BaLaNiSbO6 (Cm) by HSE06 => total magnetic moment per atom 0.20 μB per atom
Ir2AgCuAl6 (P3m1), in the Ni2AgCuAl6 lattice by PBEsol => DOS within ~0.2 eV of E_F 0.254 states/eV per atom
NaIrS2 (P-3m1) by HISS => computed bandgap energy 2.88 eV
U2CoPtGa (Pmc21) by LDA (remark: doubtful: it includes the strain energy of another functional's geometry) => E_f -0.32 eV/atom
MgHg3Se4 (Fmm2) by PBEsol => V/N 28.3 Å³ per atom
MgPb3S3Se (R3m), +1.5% (0001) biaxial strain by LDA => computed lowest direct bandgap 0.492 eV
C4Cl4S3 (P-1), 1 GPa by GW (G0W0 from PBE) => computed lowest direct bandgap 4.284 eV
Ti2Cu3 (Cmcm) by r²SCAN => computed bandgap energy 0.00 eV
La2Y2PtCu3 (Pmm2), Pmm2 site ordering, fraction of unlike pairs = 75% by r²SCAN => a 3.926 Å, unit-cell edge length b 4.533 Å, lattice parameter c 10.56 Å, density ρ 7.434 g/cm3, average distance from each atom to its closest neighbor 2.844 Å
silver gallium telluride (AgGaTe2) (Amm2) by r²SCAN => longest Ga bond length in the first coordination shell 2.885 Å
MgGaF5 (C2/c), -2.4% (100) biaxial strain by vdW-DF => computed lowest direct bandgap 5.603 eV
MnFe2Si (P42/mmc) by PBEsol => V/N 10.5 Å³ per atom; vs experimental value: MnFe2Si (Fm-3m): volume = 10.92 Å³/atom (diffraction)